Computed values

Task: estimate the PBE result for the (0001) facet of ilmenite NiTiO3 (13.8-Å-thick slab).
Answer: E_vac − E_VBM 6.87 eV

Task: estimate the PBEsol result for the (11-20) facet of CuPt-ordered In0.5Al0.5P (R3m) (10.1-Å-thick slab).
Answer: calculated bandgap 1.08 eV
When In0.5Al0.5P (zincblende random alloy, F-43m) is measured, the smallest direct gap is 2.6 eV (film, low-temperature optical absorption).

Q: What does revPBE give for a freestanding sheet of Ta2Pt2S6TeSe (remark: doubtful)?
A: The work function φ is 4.87 eV.

Task: estimate the PBEsol result for a Cs dopant on a Rb site (CsRb) in RbMo3Te3 (rubidium molybdenum telluride) (P6_3/m) (1 of 4 replaced).
Answer: calculated HOMO-LUMO gap 0.000 eV

Task: estimate the PBE result for the (110) facet of HfSiO4 (F-43m) (11.7-Å-thick slab).
Answer: E_vac − E_VBM 5.53 eV

Task: estimate the PBEsol result for the (100) facet of Ag3Sb (silver antimonide) (Pmmn) (9.8-Å-thick slab) (remark: doubtful: it includes the strain energy of another functional's geometry).
Answer: surface energy per unit area 0.70 J/m²

Task: estimate the PBEsol result for TiNbCN (P4/mmm).
Answer: mean density of states in a window of roughly ±0.2 eV centred on E_F 0.374 states/eV per atom and ⟨v_F⟩ 7.302 10⁵ m/s

Task: estimate the PBEsol result for Ti3Co2PdGe3 (titanium cobalt palladium germanide) (Amm2).
Answer: magnetic moment per atom 0.07 μ_B/atom

Q: What does HSE06 give for the (110) surface of CdO (F-43m) (10.8 Å film)?
A: The calculated bandgap is 1.50 eV.
Measurements on bulk CdO (phase not stated) find a band gap of 0.84 eV (low-temperature data where available).

Q: What does WC give for the (11-20) facet of ordered Mg0.4Zn0.6S (R3m) (7.7-Å-thick slab) (remark: doubtful: it includes the strain energy of another functional's geometry)?
A: The surface energy per unit area is 0.57 J/m².

Task: estimate the MACE-MPA-0+D3(BJ) (machine-learned potential) result for ordered SnS1.25Se0.75 (P3m1).
Answer: bulk elastic modulus 34 GPa

Q: What does MACE-MPA-0 (machine-learned potential) give for ordered WGe0.5Si1.5 (Aem2)?
A: The formation energy from the elements is -0.24 eV/atom.